Simulation summary

[LDA] Bi2Sb2SeTe5 in R3m, -2.25% biaxial strain in the (0001) plane (remark: doubtful: the gap is so narrow that the bands may be crossed or inverted): calculated smallest valence-to-conduction band gap at the same k-point = 0.129 eV
[HSE06@PBE] InNaS2 in R-3m, biaxial ε∥ = +1%, (0001) plane: calculated smallest valence-to-conduction band gap at the same k-point = 2.994 eV
[GW (G0W0 from PBE)] SnSiC2 in P3m1: calculated smallest valence-to-conduction band gap at the same k-point = 2.577 eV
[r²SCANh] tausonite (strontium titanium trioxide), (001) in-plane biaxial strain of +1.5%, no out-of-plane cell relaxation: calculated smallest valence-to-conduction band gap at the same k-point = 3.226 eV; vs experimental value: unstrained SrTiO3 (Pm-3m): smallest direct gap = 3.85 eV (spectroscopic ellipsometry at room temperature)
[r²SCAN0] AlBNSb in P-6m2 (remark: doubtful: the k-mesh, or the interpolation on it, may be too coarse): calculated smallest valence-to-conduction band gap at the same k-point = 0.930 eV
[HSE06] ZnGaS2Cl in P2/m, at 3 GPa: calculated smallest valence-to-conduction band gap at the same k-point = 2.045 eV
[HSE06@PBE] Hf2PbBaO6 in P4/mmm: calculated smallest valence-to-conduction band gap at the same k-point = 4.866 eV
[PBEsol] Hf2CaBaO6 in Amm2, keeping the BaSrHf2O6 lattice: calculated smallest valence-to-conduction band gap at the same k-point = 3.934 eV
[mBJ] Sn3GeSi2N8 in Imm2, +3.38% shear strain between [001] and [010]: calculated smallest valence-to-conduction band gap at the same k-point = 1.848 eV
[PBE0] Ti3SiO8 in Cmmm: calculated smallest valence-to-conduction band gap at the same k-point = 3.871 eV
[PBEsol+D3] Ga3AlAs3Sb in Cm: calculated smallest valence-to-conduction band gap at the same k-point = 0.452 eV
[HSE06@PBE] Ga4In4SSe7 in P3m1, under 4 GPa pressure: calculated smallest valence-to-conduction band gap at the same k-point = 1.304 eV
[GW (G0W0 from PBE)] hexagonal lanthanum sesquioxide in P-3m1: calculated smallest valence-to-conduction band gap at the same k-point = 5.317 eV; vs experimental value: La2O3 (C-form, Ia-3): optical gap = 5.6 eV (film, onset of strong absorption, UV absorption edge)
[GW (G0W0 from PBEsol)] GaAlN2 in P3m1, +2% uniaxial strain along [11-20]: calculated smallest valence-to-conduction band gap at the same k-point = 4.172 eV
[PBEsol] c-hafnium(IV) oxide: calculated smallest valence-to-conduction band gap at the same k-point = 3.747 eV; vs experimental value: HfO2 (monoclinic, P21/c): smallest direct gap = 5.61 eV (powder, 300 K, diffuse reflectance)
[HSE06@PBE] moschelite (dimercury diiodide) in I4/mmm: calculated smallest valence-to-conduction band gap at the same k-point = 2.600 eV
[PBE0@PBE] AsI3 (arsenous iodide) in R-3, ε_[1-100] = -1%, uniaxial: calculated smallest valence-to-conduction band gap at the same k-point = 3.588 eV
[PBE+D3(BJ)] Sn2SSe3 in P-3m1, at 0.5 GPa: calculated smallest valence-to-conduction band gap at the same k-point = 0.860 eV
[HSE06@PBE] Hf3Se2S4 in P-1: calculated smallest valence-to-conduction band gap at the same k-point = 2.277 eV
[PBE+D3] ZnMgO2 in Amm2: calculated smallest valence-to-conduction band gap at the same k-point = 3.043 eV; vs experimental value: ZnMgO2 (alloy, P63mc): band gap = 4.5 eV (film)
[PBEsol] In2Ba3O3S3 in Imm2: calculated smallest valence-to-conduction band gap at the same k-point = 1.040 eV
[LDA] Cu2GaAlS4 in I-4: calculated smallest valence-to-conduction band gap at the same k-point = 1.517 eV
[LAK] PbSi5C6 in P3m1: calculated smallest valence-to-conduction band gap at the same k-point = 1.336 eV
[PBEsol] Zn3Mg4O7 in R-3m, ε_[0001] = +2.25%, uniaxial: calculated smallest valence-to-conduction band gap at the same k-point = 2.595 eV